Task: estimate the r2SCAN result for Ca2La2Zn2Al (space group R-3m) (2 + 2 superlattice).
Answer: average volume per atom 28.6 Å^3/atom

Task: estimate the WC result for ordered Sn0.5Ge0.5S2 (space group #82) (1 + 1 superlattice).
Answer: average volume per atom 25.5 Å^3/atom

Q: What does PBEsol give for ordered HfV2As0.5P0.5 (space group #38) (1 + 1 superlattice)?
A: The average volume per atom is 15.0 Å^3/atom.

Task: estimate the PBEsol result for cubic InN.
Answer: average volume per atom 15.5 Å^3/atom
In experiments on InN (P63mc), the volume is 15.39 Å³/atom (diffraction).

Task: estimate the PBEsol result for MoSi2-type TaNi2.
Answer: average volume per atom 12.8 Å^3/atom
Experimentally, it has a volume of 13.23 Å³/atom (diffraction).

Task: estimate the rev-vdW-DF2 result for tetragonal BiOBr (space group #129).
Answer: average volume per atom 21.2 Å^3/atom
Experiment gives it a volume of 20.64 Å³/atom (diffraction).

Task: estimate the PBEsol result for ordered K0.5Na0.5CuSe (space group #164).
Answer: average volume per atom 21.6 Å^3/atom

Q: What does PET-OMat-S (machine-learned potential) give for Sn3Pb3SeSTe4 (space group #6) (1 + 1 superlattice)?
A: The average volume per atom is 32.4 Å^3/atom.

Task: estimate the r2SCAN result for Ti2TaNbC3 (space group #8) (1 + 1 superlattice).
Answer: average volume per atom 12.0 Å^3/atom

Q: What does PBEsol give for YCu3As2 (space group #164)?
A: The average volume per atom is 15.7 Å^3/atom.

Task: estimate the PET-OMat-S (machine-learned potential) result for ordered InBr0.5Cl0.5 (space group #59) (4 + 4 superlattice).
Answer: average volume per atom 35.7 Å^3/atom

Task: estimate the PET-MAD-S 1.6 (machine-learned potential) result for Sc2SnS (space group R-3m).
Answer: average volume per atom 20.7 Å^3/atom